Calculated properties

## InGa2AlSb4 (P-42m), +2% biaxial strain in the (001) plane, other dimensions held
GW (G0W0 from r²SCAN) results
computed lowest direct band-gap energy E_dir: 0.513 eV

## InCdF3 (Pm-3m)
DD-r²SCANH results
computed lowest direct band-gap energy E_dir: 5.488 eV

## HgPbSe2 (P-4m2), +3% biaxial strain in the (110) plane, other dimensions held
LDA+SOC results
remark: doubtful: the gap is so narrow that the bands may be crossed or inverted
computed lowest direct band-gap energy E_dir: 0.435 eV

## Mg2STe (R3m)
r²SCAN+SOC results
computed lowest direct band-gap energy E_dir: 1.870 eV

## YN (P63/mmc), +4.5% shear strain between [1-100] and [11-20]
HSE06 results
computed lowest direct band-gap energy E_dir: 1.978 eV
experiment: unstrained YN (Fm-3m): smallest direct gap 1.45 eV (powder, optical absorption edge)

## TiSiC2 (P-4m2), at 6 GPa
r²SCANh results
computed lowest direct band-gap energy E_dir: 1.494 eV

## K2ScF5 (P4/mmm)
r²SCANh results
computed lowest direct band-gap energy E_dir: 8.297 eV

## ScAgSeTe (R-3m), on the lattice of YAgSeTe
r2SCAN results
computed lowest direct band-gap energy E_dir: 1.409 eV